Calculated properties

According to DFT (PBEsol), a (111)-oriented film of niobium-three-tin (t ≈ 7 Å, outermost Sn atoms replaced with Zn) has a computed band-gap energy of 0.00 eV.

According to HSE06@PBE, Na3HF2 in #12 has a computed band-gap energy of 5.34 eV.

At the DFT (LDA) level, ordered W1.5Mo0.5TaBP in #6 shows a computed band-gap energy of 0.00 eV.

According to DFT (PBEsol), ordered CdS0.5Se0.5 in #186 has a computed band-gap energy of 0.64 eV.

At the HSE06@PBE level, HfGe2Si3N8 in #8 shows a computed band-gap energy of 2.87 eV.

At the DFT (PBE) level, NbBSi2 in #160 shows a computed band-gap energy of 0.00 eV.

At the optB88-vdW level, a CoNiGeSi(001) slab in #11 (11.9 Å thick) shows a computed band-gap energy of 0.00 eV.

At the DFT (PBEsol) level, Ba2SrTi3O9 in #164 shows a computed band-gap energy of 1.84 eV.

According to optB86b-vdW, ordered PbSe0.8Te0.2 in #12 has a computed band-gap energy of 0.34 eV.

According to PBE+D3(BJ), an ordered Ga0.8Al0.2P0.8As0.2(100) slab in #44 (3.9 Å thick) has a computed band-gap energy of 1.78 eV.

At the WC level, Hf3VO8 in Cm shows a computed band-gap energy of 0.61 eV.

At the DFT (PBEsol) level, an Al3P2As(11-20) slab in #156 (3.9 Å thick) shows a computed band-gap energy of 2.07 eV.

Experiment gives bulk Ta2O5 (Amm2) a band gap of 4.0 eV (powder, diffuse reflectance). At the HSE06@PBE level, a ditantalum pentoxide(100) slab in #59 (3.8 Å thick) shows a computed band-gap energy of 4.83 eV.

According to DFT (PBE), a 2D sheet of ZnPbO2 has a computed band-gap energy of 1.71 eV.

According to DFT (LDA), an ordered Ta0.5Nb0.5C(11-20) slab in #166 (9.4 Å thick) has a computed band-gap energy of 0.00 eV.

According to SCAN, ordered Cs0.5K0.5Ba2AsBr2 in #44 has a computed band-gap energy of 1.34 eV.

According to HSEsol, In2GaAs3 in P3m1 has a computed band-gap energy of 0.35 eV.

According to HSE06@PBE, a LiAgTe(110) slab in #216 (4.6 Å thick) has a computed band-gap energy of 2.25 eV.

In experiments on TiO2 (P42/mnm), the band gap is 3.0 eV (rutile). At the HSE03 level, rutile TiO2 in P42/mnm shows a computed band-gap energy of 3.14 eV.

According to HSE03, an ordered InP0.5As0.5(11-20) slab in #156 (8.6 Å thick) has a computed band-gap energy of 1.69 eV.

Experimentally, bulk SnSe2 (P-3m1) has a band gap of 1.02 eV. According to LAK, a 2D sheet of 1T-stannic selenide in #164 (1 layer thick) has a computed band-gap energy of 1.32 eV.

At the PBE0@PBE level, an ordered InP0.8As0.2(100) slab in #44 (8.5 Å thick) shows a computed band-gap energy of 2.29 eV.

At the HSE06@PBE level, BaTeS2 in #113 shows a computed band-gap energy of 2.00 eV.

At the HSE06@PBE level, the (001) surface of SnF2 in P41212 (10.6 Å film) shows a computed band-gap energy of 4.37 eV.

Experiment gives MgSiAs2 (I-42d) a band gap of 1.83 eV. According to HSEsol, chalcopyrite magnesium silicon arsenide has a computed band-gap energy of 1.72 eV.

At the B3LYP level, a NaBaP(10-10) slab in #189 (6.8 Å thick) shows a computed band-gap energy of 1.34 eV.

At the HSE06@PBE level, half-Heusler HfPtGe shows a computed band-gap energy of 1.39 eV.

According to PBE+D3(BJ), AgCuAl in I4mm has a computed band-gap energy of 0.00 eV.

According to DFT (r2SCAN), a wolframite-type scandium orthotantalate(010) slab in #13 (11.3 Å thick) has a computed band-gap energy of 4.52 eV.

According to PBE+D3(BJ), a 2D sheet of TiZrPTe2 in #12 (N = 2 layers) has a computed band-gap energy of 0.00 eV.

In experiments on ScTlS2 (P63/mmc), the band gap is 1.51 eV (optical). According to DFT (LDA), ScTlS2 in #194 has a computed band-gap energy of 0.80 eV.

Measurements on MgTe (P63mc) find a band gap of 3.49 eV (β, wurtzite, direct). According to HSE06@PBE, wurtzite magnesium telluride has a computed band-gap energy of 3.14 eV.